Computed values

DFT (LDA) predicts that In2GaAlSb4 [R3m] (uniaxial strain ∥ [11-20]: -1.5%, transverse dimensions constant) has a total energy per atom referenced to zero strain of 1.950 meV/atom and a σ_uniaxial (tensile > 0) of -1.381 GPa.

DFT-PBE predicts that ordered Sn0.125Ge0.75Si0.125 [Pm] has a lattice constant a of 7.156 Å, a b of 4.125 Å, a unit-cell parameter c of 7.163 Å, a D_calc of 4.856 g cm⁻³, a mean nearest-neighbour (NN) spacing of 2.490 Å and a β angle of the conventional unit cell of 109.6 degrees.

DFT-PBE gives wurtzite AlSb ((11-20)-plane biaxial strain: +1%) (remark: doubtful) a direction-averaged optical dielectric constant of 11.98 and a direction-averaged n(0) of 3.461. Measurements on unstrained AlSb (F-43m) find an electronic permittivity of 10.24. Measurements on unstrained AlSb (cubic, F-43m) find a refractive index of 3.2 (at 5000 nm).

DFT-PBEsol predicts that Cs2NaCoF6 [Fm-3m] (-1% axial strain in the [111] direction) has a volume of 16.1 A^3/atom.

MACE-MPA-0 (machine-learned potential) gives MnMg2In [Fm-3m] a lowest q = 0 optical phonon frequency ν_opt (minus sign if imaginary) of 63.35 1/cm.

DFT-PBEsol gives ordered Ge0.75Si0.25 [P3m1] a volume of 22.0 A^3/atom.

DFT-PBEsol predicts that Co2TlSe2 [I4/mmm] has a density of states N(E) averaged over approximately E_F ± 0.2 eV of 0.760 states/eV per atom, a spin polarisation of the electronic states near the Fermi level of 18.57 %, a highest spin moment of any atom of 0.728 μB, a Drude plasma energy ħω_p averaged over directions of 3.614 eV, an ab-plane unscreened plasma frequency of 4.105 eV and a ħω_p,c of 2.340 eV. Experimentally, it has an ordered moment of 0.46 μB (for Co, incommensurate helical structure, moments in ab-plane, neutron diffraction).

PET-OMAD-S (machine-learned potential) predicts that BaSrCaMgSi2O8 [P3m1] (-1.5% uniaxial strain along [0001]) has a volume of 12.6 A^3/atom.